Computed values

r²SCAN+rVV10 predicts that Ag2TcI2Cl4 (I4/mmm) has a volume of 26.6 Å^3/atom.

DFT (r2SCAN) gives RbPN2 (Fd-3m) a volume of 13.2 Å^3/atom.

HSEsol gives KAgCl3 (P2_1/c) a volume of 25.5 Å^3/atom.

r²SCAN+U gives Li2CoTcO4 (C2) a volume of 9.3 Å^3/atom.

hybrid DFT (HSE06) predicts that Li5Ni2NbO8 (P2) has a volume of 8.8 Å^3/atom.

r²SCAN+rVV10 predicts that Cs2PdSe4 (Pmna) has a volume of 33.5 Å^3/atom.

DFT (r2SCAN) gives Hg4FeSe5 (Cm) a volume of 28.1 Å^3/atom.

DFT (r2SCAN) gives Ca2Fe2RuO8 (C2) a volume of 12.0 Å^3/atom.

DFT (PBEsol) gives FeB-type YPt a volume of 21.4 Å^3/atom.

r²SCAN+rVV10 predicts that FrSbPo2 (R-3m) has a volume of 42.5 Å^3/atom.

DFT (PBE) gives YAu2 (P6/mmm) a volume of 22.0 Å^3/atom.

hybrid DFT (HSE06) predicts that Cs2ThF6 (Fm-3m) has a volume of 26.1 Å^3/atom.

r²SCAN+rVV10 predicts that Tl4Cu3O4Br2 (P4/mmm) has a volume of 20.8 Å^3/atom.

r²SCAN+rVV10 predicts that CsAg2Te2 (I4/mmm) has a volume of 31.6 Å^3/atom.

r²SCAN+rVV10 gives CaNi3 (R-3m) a volume of 14.0 Å^3/atom.

r²SCAN+rVV10 predicts that Sr2ZrCl8 (P-1) has a volume of 28.1 Å^3/atom.

DFT (PBE) gives ZrTa7NbS (P4/nmm) a volume of 18.5 Å^3/atom.

r²SCAN+rVV10 gives Hf2TeBr6 (P-1) a volume of 31.9 Å^3/atom.

DFT (PBE) gives Ba2InO3Cl (P4/nmm) a volume of 19.9 Å^3/atom.

DFT (r2SCAN) predicts that CsFeTe2 (I-4m2) has a volume of 36.1 Å^3/atom.

DFT (PBE) gives ScNiCuGa (F-43m) a volume of 14.4 Å^3/atom.

r²SCAN+U predicts that MnHfF6 (Fm-3m) has a volume of 17.4 Å^3/atom.

DFT (PBE) gives CsInSe2 (C2) a volume of 37.1 Å^3/atom.

DFT (r2SCAN) predicts that LaGdO3 (P2_1/c) has a volume of 15.3 Å^3/atom.

r²SCAN+rVV10 predicts that MnFeCoSi (F-43m) has a volume of 10.7 Å^3/atom.

DFT (r2SCAN) predicts that Na6ZnS4 (P6_3mc) has a volume of 21.4 Å^3/atom.

DFT (r2SCAN) predicts that Li2MgZnSb2 (P-4m2) has a volume of 22.8 Å^3/atom.

DFT (PBE) predicts that KVH3 (Pm-3m) has a volume of 11.8 Å^3/atom.

DFT (PBE) gives NaGd5S8 (I-4) a volume of 21.4 Å^3/atom.

r²SCANh gives La2MgTiO6 (P21/c) a volume of 12.1 Å^3/atom. Experiment gives it a volume of 12.10 Å³/atom (diffraction).

hybrid DFT (HSE06) gives RbLuW2O8 (Pbcn) a volume of 16.4 Å^3/atom.

DFT (r2SCAN) predicts that WTeO5 (P2_1) has a volume of 15.6 Å^3/atom.